First-principles data

Pb4SSe2Te (space group Cccm) by PET-MAD-S 1.6 (machine-learned potential) -> isotropic aggregate VS 1.668 km/s, ΘD (elastic) 177.8 K
TaVAl₆ (space group Cmmm) by PET-OMAD-S (machine-learned potential) -> isotropic aggregate VS 4.079 km/s, ΘD (elastic) 543.8 K
MgFePd6 (space group Cmcm) by PET-OMat-S (machine-learned potential) -> isotropic aggregate VS 2.198 km/s, ΘD (elastic) 296.6 K
RuAl₂ (space group Cmcm) by HSE06 -> isotropic aggregate VS 3.969 km/s, ΘD (elastic) 550.3 K; vs experiment: RuAl2 (orthorhombic TiSi2 type, Fddd): Debye temperature 520 K (ceramic, from elastic constants, ultrasonic pulse echo)
Co3Pd2 (space group P4/mmm) by PBEsol -> isotropic aggregate VS 3.096 km/s, ΘD (elastic) 446.4 K
Cs₂MoI₆ (space group P3̄m1) by PBEsol -> isotropic aggregate VS 0.967 km/s, ΘD (elastic) 94.45 K
MnRu5Ga4 (space group P4/mmm), on the lattice of MnCo5Ga4 by r²SCAN -> isotropic aggregate VS 3.837 km/s, ΘD (elastic) 563.2 K
Sr4As2ClBr (space group P-1) by PET-MAD-S 1.6+D3(BJ) (machine-learned potential) -> isotropic aggregate VS 2.417 km/s, ΘD (elastic) 253.7 K
Ta₃Au (space group Cmmm), at p = 8 GPa by PBEsol -> isotropic aggregate VS 1.973 km/s, ΘD (elastic) 258.7 K
MgHfZnCd (space group I4/mmm) by PET-OMAD-S (machine-learned potential) -> isotropic aggregate VS 2.247 km/s, ΘD (elastic) 280.6 K
Al₂ZrO₅ (space group Cmcm) by r²SCAN -> isotropic aggregate VS 4.295 km/s, ΘD (elastic) 639.7 K
Na₂HI (space group P4/mmm) by PBEsol -> isotropic aggregate VS 1.964 km/s, ΘD (elastic) 216.4 K
tungsten disulphide (WS₂) (space group Pa3̄) by rev-vdW-DF2 -> isotropic aggregate VS 2.710 km/s, ΘD (elastic) 351.2 K; vs experiment: WS2 (2M (monoclinic, 1T' layers), C2/m): Debye temperature 206.7 K (powder, calorimetric, heat capacity)
CrPd₅Cu₂ (space group I4/mmm), keeping the CrNi₅Cu₂ lattice by PBEsol -> isotropic aggregate VS 3.570 km/s, ΘD (elastic) 543.7 K
Nb₃W (space group Immm) by HSE06 -> isotropic aggregate VS 1.710 km/s, ΘD (elastic) 223.9 K
TaV₃O₈ (space group R3̄) by r²SCAN -> isotropic aggregate VS 3.791 km/s, ΘD (elastic) 597.8 K